Simulation summary

| Formula | Space group | System | expt. | Method | Remark | Result |
|---|---|---|---|---|---|---|
| AgCuBi2 | No. 71 | - | - | MACE-MPA-0 (machine-learned potential) | - | E_form 0.15 eV/atom |
| tausonite (strontium titanate) | - | (111) in-plane biaxial strain of +1% | unstrained SrTiO3 (Pm-3m): volume = 11.91 Å³/atom (diffraction) | DFT (PBE) | - | cell volume per atom 12.4 Å3/atom |
| hexagonal WO3 | P6/mmm | +1.5% shear strain between [11-20] and [1-100] | - | DFT (PBE) | - | mean distance to the closest neighbouring atom 1.917 Å; minimum first-shell distance around O 1.910 Å; longest O bond length in the first coordination shell 1.931 Å |
| InGa3TeSe3 | No. 156 | +3% strain along the [11-20] axis, no transverse cell relaxation | - | PBE+D3(BJ) | without LO-TO splitting | top zone-centre optical mode 281 cm^-1 |
| Ga4SeS3 | - | two-dimensional (2D) nanosheet, uniaxially strained in-plane by +1.6%, normal to a shortest lattice vector, remaining dimensions unchanged | - | HSE06@PBE | - | calculated E_g^dir 3.024 eV |
| TiMoH | No. 8 | -1% [001] uniaxial strain | - | PET-OMAD-S (machine-learned potential) | - | cell volume per atom 11.0 Å3/atom |
| Pb2SiC | No. 8 | - | - | r2SCAN meta-GGA | - | E_form 0.61 eV/atom |
| SiC3 | No. 25 | - | - | DFT-LDA | - | electronic DOS in a window of about ±0.2 eV centered on the Fermi energy 0.052 states/eV per atom |